DFT results

We ran SevenNet-0 (machine-learned potential) on Sn2SiGeO8 (C2, No. 5) and found that its heat of formation is -1.81 eV/atom.
We ran MACE-MPA-0 (machine-learned potential) on NbTaV2S8 (Immm, No. 71) and found that its heat of formation is -0.82 eV/atom.
When SnGeSeTe (P4mm, No. 99) is calculated with TPSS (remark: doubtful: it includes the strain energy of another functional's geometry), the heat of formation is -0.27 eV/atom.
When an isolated sheet of Bi3Se4 (R-3m, No. 166) (1 layer) is calculated with PBE+D3(BJ), the average nearest-neighbor distance ⟨dNN⟩ is 2.904 Å, the z_max − z_min of the atomic positions is 10.04 Å and the lattice constant a is 4.291 Å.
When FeCoPtNi (Pmmm) is calculated with LAK, the electronic density of states near the Fermi level (within about 0.4 eV) is 0.483 states/eV per atom, the spin polarisation of the electronic states near the Fermi level is -49.15 % and the maximum local spin moment is 3.210 μB.
We ran r2SCAN+D3(BJ) on Se substituting for Bi (SeBi) in In3AlAs3Bi (Amm2, No. 38) (1 in 4) and found that its substitutional energy is -1.41 eV.
When SnTiS4(110) (Imma, No. 74) (5.1 Å film) is calculated with DFT (PBE), the surface energy per unit area is 0.24 J m⁻².
When a neutral C-site vacancy (VC) in AlNb2C MAX phase (32-atom cell, from the pure elements) is calculated with vdW-DF-cx (remark: doubtful: it includes the strain energy of another functional's geometry), the E_f is 2.84 eV.
In the lab, bulk GeS (Pnma) shows a smallest direct gap of 1.6 eV (single crystal, room-temperature absorption). When an isolated sheet of orthorhombic germanium monosulfide (Pnma, No. 62) (1 layer) is calculated with HSE06@PBE, the calculated minimum direct band gap is 2.481 eV.
When Ga3InCu4O8 (P-3m1, No. 164) is calculated with SevenNet-0+D3(BJ) (machine-learned potential), the bulk modulus K is 142 GPa.
When the (11-20) surface of Ru2RhCo2 (R3m) (6.5 Å film) is calculated with PET-OMat-S (machine-learned potential), the surface energy per unit area is 2.45 J m⁻².
When Nb2Ta2TiN5(100) (C2/m, No. 12) (10.4 Å film) is calculated with DFT (PBEsol), the average nearest-neighbor distance ⟨dNN⟩ is 2.084 Å, the height difference between the highest and lowest nuclei in the film is 9.692 Å and the shortest nearest-neighbor distance is 2.003 Å.